At the MACE-MPA-0 (machine-learned potential) level, Ca2ScCu9 (space group C2/m) shows a B_0 of 79 GPa.

At the GGA-PBEsol level, Zn6Se5Te (space group No. 157) shows a B_0 of 63 GPa.

According to PET-OMAD-S (machine-learned potential), Pb4Ge2TeSe5 (space group No. 12) has a B_0 of 50 GPa.

According to GGA-PBEsol, rock salt lanthanum nitride (space group No. 225) has a B_0 of 130 GPa. In experiments on LaN (Fm-3m), the bulk modulus is 135 GPa (rocksalt (B1), powder, 300 K, high-pressure XRD).

According to GGA-PBEsol, Ca3PBr3 (space group No. 221) has a B_0 of 40 GPa.

At the SevenNet-0 (machine-learned potential) level, BiGaO3 (space group No. 62) shows a B_0 of 157 GPa.

At the PET-OMAD-S (machine-learned potential) level, In3GaSc2P6 (space group No. 21) shows a B_0 of 68 GPa.

According to PET-OMat-S (machine-learned potential), SrZnSb2 (space group No. 139) has a B_0 of 36 GPa.

According to PET-OMat-S (machine-learned potential), CoIrSb2O8 (space group P-1) has a B_0 of 93 GPa.

According to HSE06, Ni2AgAl3 (space group No. 123) has a B_0 of 134 GPa.

According to PET-OMAD-S (machine-learned potential), Hf3NbRh12 (space group Im-3m) has a B_0 of 229 GPa.

At the rev-vdW-DF2 level, H6SeSBr2 (space group R3m) (remark: doubtful: it relaxed to a cell whose proportions differ from the given one's by over 8%) shows a B_0 of 16 GPa.

At the MACE-MPA-0 (machine-learned potential) level, HfTaSi (space group No. 139) shows a B_0 of 177 GPa.

At the PET-OMat-S (machine-learned potential) level, WCr2 (space group No. 194) shows a B_0 of 240 GPa.

At the GGA-PBEsol level, Ta4TiWMo10 (space group No. 65) shows a B_0 of 255 GPa.

At the r²SCAN level, NbPtPd4 (space group No. 65) shows a B_0 of 206 GPa.

At the GGA-PBEsol level, LaScHfPt2 (space group No. 22) shows a B_0 of 117 GPa.

According to MEAM (force field), Mn2Fe5Co (space group I4mm) has a B_0 of 171 GPa.

According to PET-OMAD-S (machine-learned potential), BeZn3SeTe3 (space group No. 8) has a B_0 of 54 GPa.

At the GGA-PBEsol level, YPt2Pd3 (space group No. 166) shows a B_0 of 185 GPa.

At the GGA-PBEsol level, Mg2InPN4 (space group No. 31) shows a B_0 of 152 GPa.

According to r²SCAN, Zr2Ru3NiSi3 (space group No. 38) has a B_0 of 206 GPa.

At the PET-OMat-S (machine-learned potential) level, Rh5Co (space group No. 164) shows a B_0 of 216 GPa.

According to PET-OMAD-S (machine-learned potential), Pt6Ga8Ge (space group R-3) has a B_0 of 141 GPa.